First-principles data

nickel rhodium selenide NiRhSe2 (P-3m1, trigonal) by r2SCAN → average volume per atom 16.5 Å^3/atom
strontium hexafluorozirconate (Fm-3m, cubic) by r2SCAN → calculated minimum direct energy gap 7.80 eV
Y-Ni-Cu compound YNi4Cu (P-6m2, hexagonal) by PBEsol (remark: the magnetic order is undecided) → net magnetization 0.07 Bohr magnetons per atom
sodium tungsten chloride Na2WCl6 (P2_1/c, monoclinic) by r2SCAN+rVV10 → net magnetization 0.00 Bohr magnetons per atom
potassium hexahydridosilicate (P-3m1, trigonal) by PBE → ρ 1.61 g/cm3, decomposition energy (negative if stable) -37 meV atom⁻¹, cohesive energy Ec 2.37 eV/atom
calcium metatantalate (P4_2/mnm, tetragonal) by PBE → ρ 7.14 g/cm3, decomposition energy (negative if stable) 64 meV atom⁻¹, cohesive energy Ec 7.05 eV/atom
silver monofluoride (F-43m, cubic) by HSE06 → calculated minimum direct energy gap 1.89 eV [lab value: AgF (Fm-3m): smallest direct gap = 4.63 eV (single crystal, direct transition at zone centre)]
magnesium titanium cobalt boride MgTiCo4B4 (P4/mmm, tetragonal) by r2SCAN → net magnetization 0.00 Bohr magnetons per atom
Y-V-Fe compound YV4Fe8 (I4/mmm, tetragonal) by PBE → E_form -0.13 eV/atom
BS3Y (Pna2_1, orthorhombic) by HSEsol → calculated band-gap energy 3.18 eV
lanthanum cobalt germanide LaCoGe (P4/nmm, tetragonal) by r2SCAN → average volume per atom 21.2 Å^3/atom [lab value: volume = 20.60 Å³/atom (diffraction)]
AgCs6SbTe (Imm2, orthorhombic) by r2SCAN+rVV10 → net magnetization 0.00 Bohr magnetons per atom
Ta-V-Mn compound TaVMn (Imma, orthorhombic), double counting: fixed, kelvin: 600 by PBEsol+DMFT at 600 K with a fixed double counting, paramagnetic → paramagnetic DMFT band gap 0.0 eV, DFT+DMFT mass enhancement factor 1.3, linear specific-heat coefficient γ (DMFT, per f.u.) 10.3 mJ/(mol K²), largest long-time local moment (z component, paramagnetic DMFT) 0.5 Bohr magnetons, maximum instantaneous local moment along a single axis (DMFT) 2.02 Bohr magnetons
RbFePdF6 (Pnma) by r2SCAN+U → ρ 4.29 g/cm3, decomposition energy (negative if stable) 11 meV atom⁻¹
sodium manganese selenide Na2MnSe4 (I-42d, tetragonal) by r2SCAN → average volume per atom 26.3 Å^3/atom
lead iron fluoride PbFe2F6 (C2/c, monoclinic) by PBE+U → ρ 5.06 g/cm3
Cr2I2SSe (Imm2, orthorhombic) by r2SCAN+rVV10 → E_form -0.77 eV/atom
lead tin telluride PbSn3Te4 (Pm-3m, cubic) by r2SCAN+rVV10 → ρ 6.88 g/cm3, decomposition energy (negative if stable) 5 meV atom⁻¹, cohesive energy Ec 3.27 eV/atom
rubidium nickel oxide Rb4Ni2O7 (P-3m1, trigonal) by r2SCAN → ρ 4.01 g/cm3, cohesive energy Ec 3.47 eV/atom
Cs2MgCrCl6 (C2/m) by r2SCAN+rVV10 → ρ 3.36 g/cm3, decomposition energy (negative if stable) 8 meV atom⁻¹, cohesive energy Ec 3.61 eV/atom
strontium beryllium oxide SrBe3O4 (P-62c, hexagonal) by r2SCAN → shear modulus G 85 GPa, Young's modulus (Y) 214 GPa
rubidium calcium indium iodide RbCa2InI6 (P2_1/m, monoclinic) by r2SCAN+rVV10 → average volume per atom 39.7 Å^3/atom
strontium mercury fluoride Sr2HgF6 (I4/mmm, tetragonal) by r2SCAN → average volume per atom 15.5 Å^3/atom
BrC2Gd2Mn (Amm2, orthorhombic) by PBE → calculated band-gap energy 0.00 eV